Computed values

With r²SCAN+rVV10, we obtain for monoclinic LaYNiS5 in P2_1/m, #11 an atomic volume of 20.4 Å³ per atom. With DFT (r2SCAN), we obtain for orthorhombic Na2RuO4 in Fddd, #70 an atomic volume of 14.7 Å³ per atom. When Na2RuO4 (P21/c) is measured, the volume is 12.77 Å³/atom (293 K, diffraction). With r²SCAN+rVV10, we obtain for monoclinic Ta2SiO7 in C2, #5 an atomic volume of 12.1 Å³ per atom. With DFT (r2SCAN), we obtain for orthorhombic MnNi2 in Immm, #71 an atomic volume of 11.4 Å³ per atom. Calculations on monoclinic FeVO3 in C2/m, #12 with DFT (r2SCAN) yield an atomic volume of 10.2 Å³ per atom. With hybrid DFT (HSE06), we obtain for monoclinic FeMoO3 in C2/m, #12 an atomic volume of 11.3 Å³ per atom. With DFT (r2SCAN), we obtain for orthorhombic K3NaGe2Si2 in Pnma, #62 an atomic volume of 31.5 Å³ per atom. With DFT (r2SCAN), we obtain for Au2GaSi2 in P21/m (no spin) an atomic volume of 19.1 Å³ per atom. With DFT (r2SCAN), we obtain for Cu2IBr in P3m1 an atomic volume of 25.3 Å³ per atom. Calculations on monoclinic Y2PtSe5 in C2/m, #12 with r²SCAN+rVV10 yield an atomic volume of 27.2 Å³ per atom. With r²SCAN+U, we obtain for rhombohedral Li2MnSn3O8 in R-3m, #166 an atomic volume of 12.4 Å³ per atom. Calculations on orthorhombic Co2Al in Pnma, #62 with DFT (r2SCAN) yield an atomic volume of 11.8 Å³ per atom. Calculations on orthorhombic Zn2AlO2(AsO4) in Cmcm, #63 with r²SCAN+rVV10 yield an atomic volume of 10.4 Å³ per atom. With DFT (r2SCAN), we obtain for In3Al2N5 in Pna21 an atomic volume of 13.2 Å³ per atom. Calculations on V2CuSn in P4/nmm with DFT (r2SCAN) yield an atomic volume of 15.6 Å³ per atom. Calculations on Ti2MoTe4 in C2/m with DFT (r2SCAN) yield an atomic volume of 24.9 Å³ per atom. With DFT (r2SCAN), we obtain for cubic BaPd6TiS8 in Pm-3, #200 an atomic volume of 18.6 Å³ per atom. With DFT (r2SCAN), we obtain for tetragonal Sc2HfNbSi2 in P-4m2, #115 an atomic volume of 19.4 Å³ per atom. Calculations on monoclinic YSn2TaN4 in C2/c, #15 with r²SCAN+rVV10 yield an atomic volume of 17.0 Å³ per atom. With DFT (r2SCAN), we obtain for tetragonal W2CuSn in P4/nmm, #129 an atomic volume of 16.6 Å³ per atom. With DFT (r2SCAN), we obtain for orthorhombic Pd3Ge2O5 in Cmmm, #65 an atomic volume of 12.4 Å³ per atom. With r²SCAN+rVV10, we obtain for orthorhombic PtSi2P4 in Pna2_1, #33 an atomic volume of 16.0 Å³ per atom. Calculations on monoclinic NbMnAuSnSi in C2/m, #12 with DFT (r2SCAN) yield an atomic volume of 17.7 Å³ per atom. Calculations on orthorhombic CuNbO4 in Imma, #74 with DFT (r2SCAN) yield an atomic volume of 13.1 Å³ per atom.